Computed values

crystal, symmetry, case, theory, remark, result, experimental value
Ag2CoSnO4, "C2/m, #12", FM, PBE, -, unit-cell edge length a 12.79 angstrom; length of lattice vector b 3.182 angstrom; c lattice constant 5.537 angstrom; density ρ 6.823 g/cm³; average nearest-neighbor distance 2.099 angstrom; lattice angle β of the conventional cell 98.95 degrees, -
perovskite MgGeO3, -, -3% [001] uniaxial strain, PBEsol, -, unit-cell edge length a 5.177 angstrom; length of lattice vector b 7.312 angstrom; c lattice constant 4.814 angstrom; density ρ 5.282 g/cm³; average nearest-neighbor distance 1.916 angstrom; shortest Ge–X distance (X in the first shell) 1.877 angstrom, "unstrained MgGeO3 (ilmenite, R-3): density = 4.97 g/cm³"
Sr3AsBi, "Pm-3m, #221", under 4.5 GPa pressure, r2SCAN, -, unit-cell edge length a 5.630 angstrom; density ρ 5.087 g/cm³; average nearest-neighbor distance 3.048 angstrom; shortest Sr–X distance (X in the first shell) 2.815 angstrom; longest Sr–X distance (X = first-shell neighbor) 2.815 angstrom; change in cell volume -10.91 %, -
Ge7Si5, "P3m1, #156", -, r2SCAN, -, unit-cell edge length a 3.920 angstrom; c lattice constant 19.44 angstrom; density ρ 4.165 g/cm³; average nearest-neighbor distance 2.398 angstrom; shortest Si–X distance (X in the first shell) 2.366 angstrom; longest Si–X distance (X = first-shell neighbor) 2.423 angstrom, -
PtNiSi2, Pmc21, -1.6% biaxial strain in the (100) plane, PBE, -, unit-cell edge length a 3.535 angstrom; length of lattice vector b 5.768 angstrom; c lattice constant 5.323 angstrom; density ρ 9.482 g/cm³; average nearest-neighbor distance 2.328 angstrom; shortest Pt–X distance (X in the first shell) 2.389 angstrom, -
TaVO5, "P2/m, #10", under 20 GPa pressure, PBEsol, -, unit-cell edge length a 3.615 angstrom; length of lattice vector b 3.517 angstrom; c lattice constant 12.20 angstrom; density ρ 6.771 g/cm³; average nearest-neighbor distance 1.808 angstrom; shortest V–X distance (X in the first shell) 1.729 angstrom, -
Li2NbBiO6, R3, +1% biaxial strain in the (0001) plane, PBEsol, -, unit-cell edge length a 5.439 angstrom; c lattice constant 30.51 angstrom; density ρ 5.248 g/cm³; average nearest-neighbor distance 1.956 angstrom; shortest O–X distance (X in the first shell) 1.848 angstrom; longest O–X distance (X = first-shell neighbor) 2.321 angstrom, -
ordered Cs0.75Rb0.25Cl, "Cmmm, #65", +2% (001) biaxial strain, PBE, -, unit-cell edge length a 8.486 angstrom; length of lattice vector b 16.96 angstrom; c lattice constant 4.134 angstrom; density ρ 3.494 g/cm³; average nearest-neighbor distance 3.605 angstrom; shortest Rb–X distance (X in the first shell) 3.587 angstrom, -
FeNiTe2, "P-3m1, #164", -1.2% (11-20) biaxial strain, PBEsol, -, unit-cell edge length a 3.870 angstrom; c lattice constant 5.155 angstrom; density ρ 9.080 g/cm³; average nearest-neighbor distance 2.554 angstrom; shortest Te–X distance (X in the first shell) 2.547 angstrom; longest Te–X distance (X = first-shell neighbor) 2.629 angstrom, -
vacancy-ordered double perovskite Cs2PbCl6, -, +1.5% [111] uniaxial strain, PBE, -, unit-cell edge length a 10.86 angstrom; density ρ 3.560 g/cm³; average nearest-neighbor distance 2.851 angstrom; shortest Cl–X distance (X in the first shell) 2.574 angstrom; longest Cl–X distance (X = first-shell neighbor) 2.574 angstrom; mean strain normal to the load axis -0.362 %, "unstrained Cs2PbCl6 (K2PtCl6 type, Fm-3m): a = 10.42 Å"
NaZn2Ge2, "I4/mmm, #139", +2% [001] uniaxial strain, PBEsol, -, unit-cell edge length a 4.154 angstrom; c lattice constant 10.93 angstrom; density ρ 5.266 g/cm³; average nearest-neighbor distance 2.657 angstrom; shortest Na–X distance (X in the first shell) 3.191 angstrom; longest Na–X distance (X = first-shell neighbor) 3.432 angstrom, -
Mg3Mn4O7, "Immm, #71", -, PBEsol, -, unit-cell edge length a 3.050 angstrom; length of lattice vector b 4.261 angstrom; c lattice constant 21.48 angstrom; density ρ 4.813 g/cm³; average nearest-neighbor distance 2.120 angstrom; shortest Mg–X distance (X in the first shell) 2.090 angstrom, -
AgInSTe, "I212121, #24", -, PBEsol, -, unit-cell edge length a 6.015 angstrom; length of lattice vector b 6.192 angstrom; c lattice constant 12.04 angstrom; density ρ 5.663 g/cm³; average nearest-neighbor distance 2.580 angstrom, -
PbRuP2, "R3m, #160", -, PBEsol, -, unit-cell edge length a 3.851 angstrom; c lattice constant 20.54 angstrom; density ρ 6.991 g/cm³; average nearest-neighbor distance 2.340 angstrom; shortest P–X distance (X in the first shell) 2.224 angstrom; longest P–X distance (X = first-shell neighbor) 2.269 angstrom, -
paraelectric LiNbO3, -, -, PBEsol, -, unit-cell edge length a 5.177 angstrom; c lattice constant 13.64 angstrom; density ρ 4.654 g/cm³; average nearest-neighbor distance 1.967 angstrom, "a = 5.138, c = 13.499 Å (diffraction); LiNbO3 (R3c): density = 4.635 g/cm³ (single crystal, 298 K, stoichiometric composition)"
ZrCr4P2, "P42/mnm, #136", -, PBE, -, unit-cell edge length a 6.890 angstrom; c lattice constant 3.814 angstrom, -
CaIrO3, Cmcm, at 16 GPa, PBE, -, unit-cell edge length a 3.145 angstrom; length of lattice vector b 9.465 angstrom; c lattice constant 7.209 angstrom; density ρ 8.677 g/cm³; average nearest-neighbor distance 2.049 angstrom; shortest O–X distance (X in the first shell) 1.949 angstrom, "CaIrO3 (Cmcm): a = 3.147, b = 9.866, c = 7.302 Å (diffraction, on the paper's own axes)"
MoVS4, -, sheet, PBEsol, -, unit-cell edge length a 3.139 angstrom; length of lattice vector b 5.450 angstrom; average nearest-neighbor distance 2.348 angstrom; thickness d from the bottommost to the topmost atom 3.057 angstrom; shortest Mo–X distance (X in the first shell) 2.380 angstrom; longest Mo–X distance (X = first-shell neighbor) 2.385 angstrom, -
SnGeSi2O8, P2/m, -, PBE, -, unit-cell edge length a 4.435 angstrom; length of lattice vector b 2.889 angstrom; c lattice constant 8.924 angstrom; density ρ 5.454 g/cm³; average nearest-neighbor distance 1.839 angstrom; lattice angle β of the conventional cell 90.96 degrees, -
Li2PtGa, F-43m, -, PBEsol, -, unit-cell edge length a 6.016 angstrom; density ρ 8.501 g/cm³; average nearest-neighbor distance 2.605 angstrom, a = 6.069 Å (diffraction)
trigonal Se, "P3221, #154", -2.25% [11-20] uniaxial strain, r2SCAN+D3(BJ), doubtful, unit-cell edge length a 4.326 angstrom, "unstrained Se (gray, P3121): a = 4.36, c = 4.95 Å (298 K)"
Pb2ZrTiO6, "P4mm, #99", -3% [110] uniaxial strain, PBEsol, -, unit-cell edge length a 3.932 angstrom; c lattice constant 8.678 angstrom; density ρ 8.043 g/cm³; average nearest-neighbor distance 2.053 angstrom; shortest Ti–X distance (X in the first shell) 1.767 angstrom; longest Ti–X distance (X = first-shell neighbor) 1.767 angstrom, -
TiO2, "P6222, #180", -, r2SCAN, -, unit-cell edge length a 5.710 angstrom; c lattice constant 6.274 angstrom; density ρ 2.245 g/cm³; average nearest-neighbor distance 1.808 angstrom, "TiO2 (rutile, P42/mnm): density = 4.25 g/cm³"
ZrHfO4, I-4m2, -, PBEsol, -, unit-cell edge length a 3.986 angstrom; c lattice constant 10.56 angstrom; density ρ 6.602 g/cm³; average nearest-neighbor distance 2.057 angstrom; shortest Hf–X distance (X in the first shell) 2.052 angstrom; longest Hf–X distance (X = first-shell neighbor) 2.112 angstrom, -
Sc2AlGaO6, "Cm, #8", under 12 GPa pressure, PBEsol, -, unit-cell edge length a 11.28 angstrom; length of lattice vector b 2.986 angstrom; c lattice constant 6.287 angstrom; density ρ 4.613 g/cm³; average nearest-neighbor distance 1.891 angstrom; shortest Sc–X distance (X in the first shell) 1.904 angstrom, -
Tb2NiAs2, "P63/mmc, #194", -, PBE, -, unit-cell edge length a 4.108 angstrom; c lattice constant 14.37 angstrom, -
LaIn2, "Imma, #74", -, r2SCAN, -, unit-cell edge length a 4.780 angstrom; length of lattice vector b 7.735 angstrom; c lattice constant 9.241 angstrom; density ρ 7.164 g/cm³; average nearest-neighbor distance 3.097 angstrom, -
half-Heusler IrMnSb, -, +1.5% (111) biaxial strain, PBEsol, -, unit-cell edge length a 6.060 angstrom; density ρ 11.02 g/cm³; average nearest-neighbor distance 2.595 angstrom; shortest Mn–X distance (X in the first shell) 2.586 angstrom; longest Mn–X distance (X = first-shell neighbor) 2.636 angstrom; strain along the (111) plane normal -1.559 %, "unstrained IrMnSb (C1_b half-Heusler, F-43m): a = 6.164 Å (298 K)"
Pb6SnSe7, "I4/mmm, #139", +2% [001] uniaxial strain, PBE, -, unit-cell edge length a 4.374 angstrom; c lattice constant 44.24 angstrom; density ρ 7.513 g/cm³; average nearest-neighbor distance 3.092 angstrom; shortest Se–X distance (X in the first shell) 3.089 angstrom; longest Se–X distance (X = first-shell neighbor) 3.217 angstrom, -
ordered Sn0.5Si0.5O2, "I-4, #82", +1% (110) biaxial strain, PBEsol, -, unit-cell edge length a 5.267 angstrom; c lattice constant 7.827 angstrom; density ρ 3.225 g/cm³; average nearest-neighbor distance 1.686 angstrom; shortest O–X distance (X in the first shell) 1.635 angstrom; longest O–X distance (X = first-shell neighbor) 1.636 angstrom, -
Ta5SbAs3, "Cm, #8", +2% (001) biaxial strain, PBEsol, -, unit-cell edge length a 14.24 angstrom; length of lattice vector b 3.473 angstrom; c lattice constant 9.717 angstrom; density ρ 12.13 g/cm³; average nearest-neighbor distance 2.674 angstrom; shortest As–X distance (X in the first shell) 2.620 angstrom, -
Ti2NbRu3, "P4/mmm, #123", -, PBEsol, -, unit-cell edge length a 3.058 angstrom; c lattice constant 9.321 angstrom; density ρ 9.372 g/cm³; average nearest-neighbor distance 2.644 angstrom, -